Compound & Space group & System & Theory & Result & measured \\
\hline
Co5GeMn6 & P3m1 & - & r2SCAN & G 103 GPa; modulus of elasticity in tension 255 GPa & - \\
Al3Zn & Pm-3m & (110) surface & r2SCAN & surface energy 0.96 J m-2 & - \\
MnP-type nickel monosilicide & Pnma & oxygen at an interstitial site (O_i) & r2SCAN & effective volume of one added oxygen atom 13.7 Å³; net cell magnetic moment change ΔM for one added O atom 0.00 μB & - \\
IrSnTi & F-43m & (111) surface & RPBE & E_ad of H using RPBE -0.74 eV; ΔE_ads(CO) at the RPBE level -2.109 eV; ΔE_H* − ΔE_CO* from RPBE 1.36 eV & - \\
spinel lithium tetrachlorozincate & - & - & DD-r²SCANH with spin-orbit coupling & DD-r²SCANH direct–fundamental gap difference E_g,dir − E_g 0.00 eV & - \\
FeB (iron monoboride) & Cmcm & (010) surface & r2SCAN & surface energy 2.42 J m-2 & - \\
GaMn2Pt5 & Cmmm & - & r2SCAN & magnetic moment 1.16 Bohr magnetons per atom & - \\
Mo3Te4 & R-3 & (10-11) surface & r2SCAN & r²SCAN adsorption energy of H 0.15 eV; r²SCAN adsorption energy of S 0.13 eV; r2SCAN adsorption energy of H relative to that of S 0.02 eV & - \\
Ge3La5N & I4/mcm & (100) surface & r²SCAN+rVV10 & electron work function 2.28 eV & - \\
F5K2Pd & P4/mmm & - & r²SCAN+rVV10 & V/N 17.1 Å3/atom & - \\
Ag2In2S5Zn & Cm & bismuth-for-sulfur substitution (Bi_S) & r²SCAN, against HSE06's band edges & donor energy level below the bottom of the conduction band 0.75 eV; deepest defect level measured from the nearest band edge 0.50 eV & - \\
YMoO3 & Pnma & - & r2SCAN & lowest optical phonon frequency at Γ 58 cm-1 & - \\
BiGe2Sr2 & Cmmm & - & r2SCAN & incompressibility 44 GPa & - \\
ZrO2 & Pca21 & Sc on Zr's site & r²SCAN, against HSE06's band edges & donor energy level below the bottom of the conduction band 4.56 eV; deepest defect level measured from the nearest band edge 0.94 eV; energy of the defect's acceptor level (E_VBM = 0) 0.94 eV & - \\
Ba2MoN3 & Cmce & - & r2SCAN & incompressibility 72 GPa & - \\
GdAu & Cmcm & - & r2SCAN & maximum local magnetic moment 7.14 μB; magnetisation μ_0M 0.00 T; absolute value of the spin polarization at E_F 0.00 %; energy change from FM to the most stable non-FM ordering -19 meV per magnetic atom & - \\
AgBiTe2 (silver bismuth telluride) & R-3m & - & r²SCAN+rVV10 & ΔE_f -0.18 eV per atom & - \\
HfIn & P4/mmm & (201) surface & r2SCAN & surface energy 1.53 J m-2 & - \\
Be5Te3Se2 & I-4m2 & - & HSE06 & calculated direct band gap 2.68 eV; calculated electronic band gap E_g with SOC included 2.33 eV & - \\
NNd3Zn & Pnma & - & r2SCAN & G 39 GPa; modulus of elasticity in tension 99 GPa & - \\
Cd3MgS4 & Pmn21 & - & r2SCAN & donor level depth E_C − E_D (hydrogenic model) 46.7 meV; effective donor Bohr radius a_D 18.9 Å; static relative permittivity ε_r screening a point charge 8.2 & - \\
MoO4Zr & I41/amd & - & harmonic phonons (r²SCAN+U, with PBEsol+U's Born charges) & lowest optical phonon frequency at Γ from r2SCAN+U (negative if imaginary) -63 cm-1; r2SCAN+U wavenumber of the highest optical mode at Γ excluding the non-analytical term 687 cm-1; r2SCAN+U frequency of the lowest cell-doubling zone-boundary phonon (imaginary modes listed as negative) 79 cm-1; frequency of the most unstable phonon mode from r²SCAN+U (negative, or 0 if all modes are stable) -63 cm-1; maximum phonon frequency (r2SCAN+U) 693 cm-1 & - \\
CuSSb & Pnma & - & HSE06 & HSE06 bulk modulus 55 GPa; shear modulus (HSE06) 26 GPa; modulus of elasticity (HSE06) 67 GPa & - \\
InO6Sc3 & Ia-3 & - & r2SCAN & V/N 12.2 Å3/atom & - \\
CdInPSe & R3m & neutral missing selenium atom (v_Se) & r²SCAN+rVV10 & total magnetic moment difference (cell with one vacancy minus perfect cell) 0.00 μB & - \\
Ca2Pt3O8 & R-3m & - & HSE06 & calculated direct band gap 3.15 eV; crystal density 7.74 g cm⁻³; energy relative to competing phases -52 meV atom⁻¹ & - \\
spinel CdCr2Se4 & Fd-3m & - & r²SCAN+U & magnetic moment 0.86 Bohr magnetons per atom & net moment 0.857 μB/atom (at a low temperature, by SQUID magnetometry, on a polycrystal) \\
AgF4La & P3 & - & r2SCAN & magnetic moment 0.00 Bohr magnetons per atom & - \\
NiSTl & I41/a & - & r²SCAN+rVV10 & G 19 GPa; modulus of elasticity in tension 49 GPa & - \\
Ce4S4Te3 & C2/m & - & r²SCAN+rVV10 & V/N 31.1 Å3/atom & - \\
B4CrSc & Pbam & - & r2SCAN & elongation of the Wulff shape 1.04; flatness of the equilibrium crystal habit 1.05; fractional area of the dominant set of symmetry-equivalent faces on the Wulff polyhedron 38 %; mean specific surface energy of the Wulff polyhedron 2.878 J m-2; formation energy at a particle size of 5 nm -0.529 eV per atom; equilibrium crystal shape (ECS) sphericity Ψ 0.93 & - \\
Ca2P2S6 & C2/m & - & r²SCAN+U, scaled to measurement & Mn²⁺ emission energy (r2SCAN+U) 1.58 eV & - \\